Compound  Symmetry  Case  Theory  Remark  Result  measured
Pb5GeO8  P-1  +1% biaxial strain in the (001) plane  r2SCAN+rVV10  doubtful  electron effective mass 1.39 m_e  -
triclinic C48H20I4  P-1, No. 2  -  DD-RSH-CAM  -  theoretical electronic band gap 3.39 eV  -
Cs4RbCuSb2  R-3m  -1% uniaxial strain along [1-100]  r²SCAN  -  electron effective mass 0.23 m_e  -
monoclinic Bi4MgO8Sr  Cm, No. 8  -  HSE06+D3  -  cell volume per atom 17.1 A^3/atom  -
rhombohedral AgCu4Ru2  R3m, No. 160  -  vdW-DF-cx  -  theoretical electronic band gap 0.00 eV  -
orthorhombic BiLi9Sb2  Immm, No. 71  -1.5% biaxial strain in the (001) plane  HSE06  -  longest Li–X distance (X = first-shell neighbor) 3.298 Å; out-of-plane strain normal to (001) 0.246 %  -
MgSiO3 post-perovskite  Cmcm  -2% biaxial strain in the (001) plane  HSE06  -  a-axis lattice constant 2.626 Å; b 8.899 Å; unit-cell parameter c 6.696 Å; mass per unit volume 4.262 g/cm^3; average distance from each atom to its closest neighbor 1.824 Å; minimum first-shell distance around Si 1.775 Å  unstrained MgSiO3 (enstatite, Pbca): density = 3.209 g/cm³ (298 K, given as specific gravity)
triclinic C20H16Br2  P-1, No. 2  at 3 GPa  DD-r2SCANH  -  theoretical electronic band gap 4.97 eV  -
tetragonal NbO4Tl3  I-42m, No. 121  -  BEEF-vdW  without LO-TO splitting  highest optical phonon frequency at Γ 764 cm⁻¹  -
tetragonal HfMoSi4Ti4  P4/m, No. 83  -1.2% uniaxial strain along [110]  r²SCAN  -  cell volume per atom 15.3 A^3/atom  -
monoclinic C2H4P4  Cc, No. 9  at 3 GPa  HSE06+D3  -  theoretical direct gap Eg,dir 2.063 eV  -
orthorhombic AsMg2N3  Cmc2_1, No. 36  -  r²SCAN  -  cell volume per atom 12.0 A^3/atom  -
chromium(III) oxide chloride (CrOCl)  -  atomically thin sheet, -1% uniaxial strain in its plane, at right angles to a shortest lattice vector  LAK  -  maximum spin magnetic moment on a single atom 2.910 Bohr magnetons  -
Co5AlSi4  P4/mmm  -  r²SCAN  doubtful  spin polarization ratio near the Fermi energy 43.27 %  -
Nb8Cr  I4/mmm  -  PBEsol+DMFT  -  maximum PM-phase persistent d-shell moment 0.616 Bohr magnetons; maximum equal-time d-shell moment 2.098 Bohr magnetons; quasiparticle mass renormalization 1.195  -
cubic barium zirconium oxide  Pm-3m, No. 221  -  WC  -  theoretical electronic band gap 3.07 eV  band gap = 5.3 eV (cubic perovskite)
tetragonal GeRb2Se4Zn  P4_2/mcm, No. 132  -  PET-OMAD-S (machine-learned potential)  -  arithmetic mean of the Voigt and Reuss shear moduli 11.78 GPa; Young's modulus (Voigt–Reuss–Hill average) 31.02 GPa; maximum phonon frequency at Γ (simulation cell) 284.0 cm⁻¹; configurational energy (I-42m ordering taken as zero) 110.0 meV per atom; Poisson's ratio νH in the Hill approximation 0.317; isotropic aggregate VP 2.980 km s⁻¹  -
monoclinic I5RbZn2  C2, No. 5  -  SOGGA  -  cell volume per atom 38.8 A^3/atom  -
tetragonal CoCu4Ti3  P4mm, No. 99  -  revTPSS  doubtful: it includes the strain energy of another functional's geometry  E_form -0.04 eV atom⁻¹  -
2H-CuAlO2  P63/mmc  -  MN12-SX  -  theoretical electronic band gap 3.68 eV  -
trigonal Se6Sn2Te  P-31m, No. 162  -  LDA  doubtful: the gap is so narrow that the bands may be inverted  harmonic mean of the directional hole effective masses 1.141 m_e  -
Sc2FeGa4Sn2  I4/mmm  -  MACE-MPA-0 (machine-learned potential)  -  elastic stiffness c11 123.0 GPa; elastic stiffness c12 28.38 GPa; elastic stiffness c13 41.31 GPa; elastic stiffness c33 138.3 GPa; elastic stiffness c44 -10.57 GPa  -
monoclinic C8H4N2S2  P2_1/c, No. 14  -  HSE06+D3  -  cell volume per atom 12.1 A^3/atom  volume = 11.69 Å³/atom (153 K, diffraction)
monoclinic Ag2Li2S4Ti  Cm, No. 8  -  LDA  doubtful: it includes the strain energy of another functional's geometry  configurational energy (I-42m ordering taken as zero) -23.79 meV per atom  -
orthorhombic HfMo5  Cmmm, No. 65  -  PET-OMat-S (machine-learned potential)  -  bulk modulus B 216 GPa  -
CO2  Pa-3  at 1.5 GPa  HSE06+D3  -  theoretical direct gap Eg,dir 8.730 eV  -
orthorhombic B2Fe5  Cmmm, No. 65  -  HSE06  doubtful: it includes the strain energy of another functional's geometry  E_form -0.09 eV atom⁻¹  -
vacancy-ordered double perovskite cesium hexaiodotitanate  -  -  N12  without LO-TO splitting  highest optical phonon frequency at Γ 184 cm⁻¹  -
Cr3Si-type trimolybdenum silicide  -  -1.5% biaxial strain in the (001) plane  r²SCAN  doubtful  electronic density of states near the Fermi level (within about 0.2 eV) 0.462 states/eV per atom  -
cubic BaBiNaO6Ti  F-43m, No. 216  -  PBEsol  -  theoretical direct gap Eg,dir 0.801 eV  -
orthorhombic Ag6AlTi  Pmm2, No. 25  -  vdW-DF-C09  -  E_form 0.00 eV atom⁻¹  -
Y8C2BiPb3  Amm2  +1.6% biaxial strain in the (001) plane, other dimensions held  HSE12s  -  theoretical electronic band gap 0.00 eV  -